PET-OMAD-S+D3(BJ) (machine-learned potential) gives Te substituting for S in GeS₂ [P4₂/nmc, No. 137] (on 1 of 16 sublattice sites) a ΔE_sub of 1.0 eV.
HSEsol gives LiMgBN₂ [I-4m2, No. 119] a calculated band gap Eg of 3.7 eV.
TM predicts that an isolated sheet of TlGeF₂Br [P2₁/m, No. 11] (3L) (remark: doubtful: the cell may not be fully relaxed) has a calculated minimum direct band gap of 2.660 eV.
GGA-PBEsol gives a (001)-cut slab of Co₂Ni (thickness ≈ 10 Å, indexed as {100} in the underlying cubic cell, Ru substituted for the outermost Co) (remark: doubtful) a near-Fermi-level density of states (DOS, window half-width ≈ 0.2 eV) of 1.329 states/eV per atom and a spin polarization P close to the Fermi level of -25.36 %.
DFT-LDA gives a (100)-oriented surface of Ru₃Ir [Pmmn, No. 59] (t_film = 4.3 Å) a workfunction of 5.4 eV.
r²SCAN predicts that Rh2B [Pnma] has a volume per atom of 11 A^3/atom.
GGA-PBEsol predicts that a neutral missing Ge atom (site 3 of 3) in Sn₂Ge₃ [C2/m, No. 12] (30-atom supercell) has an average outward relaxation of the first-neighbor shell around the defect of -0.483 Å and a largest displacement of a host atom of 0.559 Å.
B1WC gives InAlPAs [Pmm2, No. 25] a calculated largest Eg near the Fermi energy of 1.843 eV and a calculated energy separation between the highest filled and lowest empty states of 1.843 eV.
GGA-PBEsol gives Sb substituting for S in CrAg₃S₄ [I-42m, No. 121] (on 1 of 16 sublattice sites) a lattice parameter a of 5.585 Å, a lattice parameter c of 10.83 Å, a mean shortest interatomic distance from the doping site of 2.490 Å and an atomic volume change ΔΩ/Ω0 of 1.524 %.
r²SCAN predicts that MgHgZnCdS₄ [Cm, No. 8] (remark: doubtful: it includes the strain energy of another functional's geometry) has an energy relative to the composition-weighted average of Hg₂ZnCdS₄ and Mg₂ZnCdS₄ in their Cm forms of -3.165 meV atom⁻¹.
r²SCAN predicts that Nb substituting for Ti in TiRuSi [Pnma, No. 62] (on 1 of 8 sublattice sites) has a lattice parameter a of 6.139 Å, a length of lattice vector b of 3.930 Å, a lattice parameter c of 7.188 Å, an average bond length at the dopant site (16 nearest neighbors) of 2.977 Å and an atomic volume change ΔΩ/Ω0 of 0.217 %.
HISS predicts that LaCoGe₂ [Cmcm, No. 63] has a calculated band gap Eg of 0.0 eV.
GGA-PBEsol predicts that a neutral missing Zn atom (site 3 of 5) in MgCd₂Zn₅O₈ [Pm, No. 6] (32-atom supercell) (remark: doubtful: the moment doesn't fit the electron count, so bands are partly filled on this k-mesh) has a total magnetic moment per cell of 1 Bohr magnetons and a largest local spin magnetic moment μ_spin of 0.363 Bohr magnetons.
r2SCAN+SOC predicts that the (001) surface of Hf2TaGe6 [C222] (20.7 Å film) has a near-Fermi-level density of states (DOS, window half-width ≈ 0.2 eV) of 0.369 states/eV per atom.
r²SCAN gives Ca substituting for Na in NaAg₂BiBr₆ [R3, No. 146] (on 1 of 4 sublattice sites) a total magnetic moment per cell of 1 Bohr magnetons and a largest local spin magnetic moment μ_spin of 0.153 Bohr magnetons.
r²SCAN gives a neutral missing Co atom in CoPt₆Ni₅ [P4/mmm, No. 123] (48-site supercell, all Δμ = 0 relative to the elemental phases) a ΔEf of 1.2 eV.
HSE predicts that a (001)-oriented surface of Hf₃CoGa₃ [C2/m, No. 12] (t_film = 12.4 Å) has a calculated band gap Eg of 0.0 eV.
HISS gives a neutral missing S atom (site 2 of 5) in Mo₄S₅SeTe₂ [Pm, No. 6] (24-atom supercell) a calculated largest Eg near the Fermi energy of 0.370 eV and a calculated energy separation between the highest filled and lowest empty states of 0.370 eV.
HISS gives C11b Cr₂Al [I4/mmm, No. 139] a near-Fermi-level density of states (DOS, window half-width ≈ 0.4 eV) of 0.397 states/eV per atom.
GGA-PBEsol gives In2SnBr2I2 [C2/m] a minimum optical phonon frequency ω_min at the Γ point (imaginary modes negative) of 28.38 cm⁻¹.
BEEF-vdW gives La₃AlO [Pm-3m, No. 221] a near-Fermi-level density of states (DOS, window half-width ≈ 0.4 eV) of 0.812 states/eV per atom.
MS-B86bl gives a (100)-oriented surface of Y₂Pd₂In [P4/mbm, No. 127] (t_film = 15.3 Å) a calculated band gap Eg of 0.0 eV.
PET-OMat-S (machine-learned potential) gives a (110)-oriented surface of WCo₃Al₂ [P4/mmm, No. 123] (t_film = 5.8 Å) a surface energy γ of 2.5 J/m².
GGA-PBEsol predicts that a (110)-oriented surface of LuAlSi [Cmcm, No. 63] (t_film = 14.7 Å) has a workfunction of 4.3 eV.
GGA-PBEsol gives the (010) surface of Na3H2I [Immm] (9.4 Å film) a valence band maximum below the vacuum level of 4.9 eV.
r²SCAN gives V13Mo3 [Amm2] a near-Fermi-level density of states (DOS, window half-width ≈ 0.4 eV) of 1.324 states/eV per atom.
HSE gives a (11-20)-oriented surface of Ti₂RhC [R-3m, No. 166] (t_film = 8.9 Å) (remark: doubtful: it includes the strain energy of another functional's geometry) a surface energy γ of 2.5 J/m².
As measured, undoped Cu3PSe4 (Pmn21) has a band gap of 1.4 eV (powder, 295 K, diffuse reflectance). HSE gives B substituting for Cu (site 1 of 2) in Cu3PSe4 [Pmn21] (1 in 12) a calculated largest Eg near the Fermi energy of 0.526 eV and a calculated energy separation between the highest filled and lowest empty states of 0.526 eV.
HISS gives a (100)-oriented surface of Sc₂NiIn₂Sn₄ [Cmmm, No. 65] (t_film = 6.3 Å) a near-Fermi-level density of states (DOS, window half-width ≈ 0.2 eV) of 0.485 states/eV per atom.
r²SCAN predicts that a (100)-oriented surface of Pd₂AuGa₂ [P4/mbm, No. 127] (t_film = 7.1 Å) has a mean nearest-neighbour (NN) spacing of 2.587 Å, an extent of the slab's atomic coordinates along the surface normal of 6.009 Å and a shortest interatomic distance of 2.566 Å.
HSE predicts that the (11-20) surface of KPF6 [R-3] (7.3 Å film) has a valence band maximum below the vacuum level of 10.9 eV.
rVV10 gives Br substituting for Te (site 3 of 3) in GeBi₄STe₆ [P-3m1, No. 164] (on 1 of 18 sublattice sites) a ΔE_sub of -0.6 eV.